Computed values

formula & space group & system & lab value & method & remark & result \\
\hline
hexagonal CsBrF$_2$ & P6$_3$/mmc, #194 & - & - & BEEF-vdW & - & computed energy band gap 2.93 eV \\
cubic ordered Hf$_{0.5}$Ti$_{0.5}$Fe$_2$ & F$\bar{4}$3m, #216 & - & - & r2SCAN+rVV10 & doubtful & volume 13.7 Å^3/atom \\
monoclinic Pb$_2$HgSnSe$_4$ & P2/m, #10 & - & - & MACE-MPA-0 (machine-learned potential) & - & heat of formation -0.40 eV/atom \\
CdSe & P3121 & - & CdSe (P63mc): volume = 28.05 Å³/atom (diffraction) & DFT (PBEsol) & doubtful: the cell may not be fully relaxed & volume 25.0 Å^3/atom \\
trigonal NiRe$_2$O$_8$ (nickel perrhenate) & P$\bar{3}$m1, #164 & - & - & r2SCAN+rVV10 & - & computed energy band gap 2.91 eV \\
tetragonal CuPN$_2$ & I$\bar{4}$2d, #122 & - & - & GLLB-SC & - & hole conductivity effective mass (directional harmonic mean) 1.645 m₀ \\
K4SiGeP4 & I222 & +2% uniaxial strain along [001], other dimensions held & - & DFT (PBEsol) & - & lowest q = 0 optical phonon frequency ν$_{opt}$ (minus sign if imaginary) 74.93 cm^-1; orientationally averaged electronic relative permittivity ε$_r$,∞ 5.877; mean long-wavelength refractive index 2.424 \\
monoclinic Sr$_2$Ag$_2$S$_2$Se & C2/m, #12 & - & - & DFT (r2SCAN) & - & average electron effective mass 0.28 m₀ \\
WRu2Zn & Fm-3m & at 5 GPa & - & DFT (r2SCAN) & without LO-TO splitting & highest optical phonon frequency at Γ 257 cm^-1 \\
tetragonal CuGa$_3$As$_2$Se$_2$ & P$\bar{4}$m2, #115 & - & - & DFT (PBEsol) & - & volume 22.1 Å^3/atom \\
Co4GaSn3 & Pmmm & - & - & DFT (PBEsol) & - & density of electronic states g(E) within roughly 0.4 eV on either side of the Fermi level 0.659 states/eV per atom; spin polarisation of the electronic states near the Fermi level -31.87 %; Hill-averaged shear modulus G$_H$ 34.27 GPa; E$_{Hill}$ 95.50 GPa; highest zone-center phonon frequency of the computed cell 237.2 cm^-1; maximum site-projected spin moment 0.730 μB \\
cubic MgTiIrAl & F$\bar{4}$3m, #216 & - & - & PET-OMAD-S+D3(BJ) (machine-learned potential) & - & volume 14.4 Å^3/atom \\
BaLaCuO4 & I4mm & - & - & hybrid DFT (HSE06) & doubtful: it relaxed to a cell whose proportions differ from the given one's by over 8% & lowest q = 0 optical phonon frequency ν$_{opt}$ (minus sign if imaginary) 94.80 cm^-1 \\
rhombohedral Rb$_4$BeP$_2$ & R$\bar{3}$m, #166 & - & - & DFT (PBEsol) & doubtful & orientationally averaged electronic relative permittivity ε$_r$,∞ 4.548; mean long-wavelength refractive index 2.133 \\
orthorhombic ordered Sr$_{0.75}$Ca$_{0.25}$S & Cmmm, #65 & - & - & vdW-DF-C09 & - & volume 25.7 Å^3/atom \\
orthorhombic SbPO$_4$ (antimony(III) phosphate) & Cmcm, #63 & - & SbPO4 (monoclinic layered, P21/m): bulk modulus = 36 GPa (300 K, high-pressure powder XRD) & SevenNet-l3i5 (machine-learned potential) & - & bulk modulus K 39 GPa \\